Calculated properties

Ca4 Hf1 O6 (space group R-3c) by hybrid DFT (HSE06) → theoretical smallest direct band-gap energy Eg,dir 5.47 eV
K1 Pt2 S3 (space group R-3m) by hybrid DFT (HSE06) → theoretical smallest direct band-gap energy Eg,dir 2.08 eV, theoretical Eg (with SOC) 2.00 eV
Gd2 Hf1 O5 (space group Cmcm) by hybrid DFT (HSE06) → theoretical smallest direct band-gap energy Eg,dir 5.59 eV, theoretical Eg (with SOC) 5.41 eV
Zn2PbGeAs4 (space group I-4) by hybrid DFT (HSE06) → theoretical smallest direct band-gap energy Eg,dir 0.31 eV
P2 Rb2 Sn1 (space group Ibam) by hybrid DFT (HSE06) → theoretical smallest direct band-gap energy Eg,dir 2.36 eV
As2 Cs2 V1 (space group Ibam) by r²SCAN+rVV10 → theoretical smallest direct band-gap energy Eg,dir 0.16 eV
skutterudite Sn3Ir2Te3 by hybrid DFT (HSE06) → theoretical smallest direct band-gap energy Eg,dir 1.09 eV
Hg1 Mg2 Se5 Zn2 (space group C2) by hybrid DFT (HSE06) → theoretical smallest direct band-gap energy Eg,dir 2.22 eV, theoretical Eg (with SOC) 2.09 eV, mass per unit volume 5.03 g/cm^3, signed distance to the hull of all other phases (positive above) 12 meV atom⁻¹
Pb2Ti3O8 (space group C2/m) by hybrid DFT (HSE06) → theoretical smallest direct band-gap energy Eg,dir 3.34 eV, theoretical Eg (with SOC) 3.05 eV, mass per unit volume 6.18 g/cm^3, signed distance to the hull of all other phases (positive above) 13 meV atom⁻¹
xenotime-type ScPO4 by hybrid DFT (HSE06) → theoretical smallest direct band-gap energy Eg,dir 6.99 eV, mass per unit volume 3.69 g/cm^3, signed distance to the hull of all other phases (positive above) -117 meV atom⁻¹; vs lab value: density 3.7 g/cm³ (tetragonal)
As1 Bi1 O4 (space group P21/c) by hybrid DFT (HSE06) → theoretical smallest direct band-gap energy Eg,dir 4.95 eV
LiSmMo2O8 (space group P2/c) by hybrid DFT (HSE06) (remark: 4f levels left out) → theoretical smallest direct band-gap energy Eg,dir 4.43 eV, theoretical Eg (with SOC) 4.41 eV
Bi2 O5 Te1 (space group Aem2) by r²SCAN+D4 → theoretical smallest direct band-gap energy Eg,dir 2.59 eV; vs lab value: band gap 3.21 eV
orthorhombic GeS by hybrid DFT (HSE06) → theoretical smallest direct band-gap energy Eg,dir 1.71 eV; vs lab value: smallest direct gap 1.6 eV (single crystal, room-temperature absorption)
In1 S6 Sb3 (space group Cmc21) by hybrid DFT (HSE06) → theoretical smallest direct band-gap energy Eg,dir 2.03 eV, theoretical Eg (with SOC) 1.91 eV
Sr2Cu2ZnO2S2 (space group I4/mmm) by hybrid DFT (HSE06) → theoretical smallest direct band-gap energy Eg,dir 2.37 eV, mass per unit volume 5.39 g/cm^3, signed distance to the hull of all other phases (positive above) 58 meV atom⁻¹